DFT (PBEsol) gives Pd₄PtAg₄ (I4/mmm, tetragonal) (+1% [001] uniaxial strain) (remark: without LO-TO splitting) a highest Γ-point phonon frequency of 186 1/cm.
When ZnY (Pm-3m) is measured, the volume is 22.56 Å³/atom (diffraction). DFT (PBEsol) gives CsCl-type ZnY a volume per atom of 21.8 A^3/atom.